Benchmark for Ba2CdB6O12 (R-3)

Band gap. Calculations give 5.16 eV with r2SCAN+rVV10, 4.84 eV with rSCAN, 4.34 eV with vdW-DF2, 4.21 eV with DFT-PBEsol, 4.21 eV with rev-vdW-DF2, 6.26 eV with DFT-HSE06, 6.00 eV with HSE06@PBE, 5.14 eV with DFT-r2SCAN, 4.33 eV with DFT-PBE and 7.37 eV with GW (G0W0 from r2SCAN). In the lab it is 4.59 eV (powder, UV-vis-NIR diffuse reflectance).

Lattice constant a. Calculations give 7.142 Å with DFT-PBEsol and 7.232 Å with DFT-PBE. In the lab it is 7.143 Å (X-ray diffraction).

Lattice constant c. Calculations give 17.85 Å with DFT-PBE and 17.26 Å with DFT-PBEsol. Measurements give 17.405 Å (X-ray diffraction).